compound  symmetry  system  experiment  functional  remark  low-frequency dielectric constant
Zr2As3PS12  Pm  +2.25% shear strain between [001] and [010]  -  r²SCAN+D3(BJ)  -  11
K$_{2}$CdSe$_{2}$O$_{6}$  R$\bar{3}$m, #166  -  -  PBE  -  11
rock-salt ZnO  Fm$\bar{3}$m, #225  +1% (111) biaxial strain  unstrained ZnO (P63mc): static permittivity = 8.84 (300 K, for longitudinal acoustic mode)  PBE  -  34
monoclinic KO$_{3}$Cl  P2$_{1}$/m, #11  strained +0.75% in shear between [100] and [010]  unstrained KO3Cl (P21/m): static permittivity = 5.1 (295 K, dielectric measurement at 2 MHz)  PBEsol  -  5
Rb$_{2}$SiF$_{6}$  Fm$\bar{3}$m, #225  -  -  PBEsol  -  5
ordered Mg$_{0.75}$Zn$_{0.25}$O  P$\bar{4}$3m, #215  -0.5% (001) biaxial strain  -  PBE  -  7
δ-HAlO$_{2}$  Pmn2$_{1}$, #31  at p = 10 GPa  -  PBE  -  11
tetragonal SiS2  I-42d  +0.8% biaxial strain in the (001) plane  -  PBE  -  7
LiAgIn$_{2}$Se$_{4}$  I$\bar{4}$, #82  -  -  PBEsol  doubtful  11
Ca$_{2}$VN$_{3}$  C2/c, #15  +0.75% (001) biaxial strain  -  PBEsol  -  18
BeO  F$\bar{4}$3m, #216  under biaxial strain of +1.6% in the (111) plane, other dimensions fixed  unstrained BeO (wurtzite, P63mc): static permittivity = 6.5 (293 K, at 1 MHz)  PBE  -  8
HfNCl  R-3m  +1.5% biaxial strain in the (0001) plane  -  PBE+D3(BJ)  -  11
ordered Na$_{0.5}$Li$_{1.5}$S  Fd$\bar{3}$m, #227  -  -  LDA  -  11
LiOH  P4/nmm  -2.4% uniaxial strain along [110], other dimensions held  -  r²SCAN+D3(BJ)  -  7
Sn$_{2}$SiGeO$_{8}$  Immm, #71  -  -  PBE  doubtful  14
rock-salt AgCl  -  under uniaxial strain of +0.8% in the [001] direction  unstrained AgCl (Fm-3m): static permittivity = 11.2 (298 K, at 1 MHz)  PBE  -  16
Li2Ca2Mg2O5  P-3m1  on the lattice of Li2Sr2Mg2O5  -  PBE  -  21
Sr$_{2}$HfSnO$_{6}$  Fm$\bar{3}$m, #225  -  -  r²SCAN+D3(BJ)-ATM  -  56
ordered Mg$_{0.5}$Zn$_{0.5}$O  P$\bar{4}$m2, #115  strained +5.4% in shear between [100] and [001]  -  LDA  -  7
ordered Ge$_{0.5}$Si$_{0.5}$O$_{2}$  Cmmm, #65  -  -  PBE  -  13
Pd$_{3}$P$_{2}$S$_{8}$  P$\bar{3}$m1, #164  under uniaxial strain of +3% in the [1$\bar{1}$00] direction  -  PBE+D3(BJ)  -  8
InAlP2  P3m1  -1% biaxial strain in the (11-20) plane  -  PBEsol  -  12
ordered Sc$_{0.5}$In$_{0.5}$N  R$\bar{3}$m, #166  -0.8% (0001) biaxial strain  -  PBEsol  -  40
ZnSiN$_{2}$  R3m, #160  -  -  PBEsol  doubtful  11
HfSnO$_{4}$  Cmmm, #65  +3% strain along [100], no Poisson relaxation  -  PBE  -  20
K$_{4}$SnO$_{4}$  P$\bar{4}$3m, #215  -  -  PBEsol  -  17
Ba$_{2}$CuO$_{2}$Cl  R$\bar{3}$m, #166  -2% (0001) biaxial strain  -  PBEsol  -  9
α-CaF$_{2}$  -  strained +4.5% in shear between [001] and [110]  unstrained CaF2 (fluorite, Fm-3m): static permittivity = 6.8 (298 K, colourless)  revPBE  -  10
zinc-blende BP  -  under uniaxial strain of -0.5% in the [111] direction  unstrained BP (cubic, F-43m): static permittivity = 11 (298 K)  PBEsol  -  9
ordered K$_{0.5}$Rb$_{0.5}$H  P4/mmm, #123  -  -  PBEsol  -  12
ordered In$_{0.25}$Al$_{0.75}$N  P3m1, #156  using the GaAl$_{3}$N$_{4}$ cell parameters  -  PBE  -  9
tetragonal PbTiO$_{3}$  P4mm, #99  -2% (001) biaxial strain  unstrained PbTiO3 (perovskite, P4mm): static permittivity = 200 (approximate value)  r2SCAN  -  31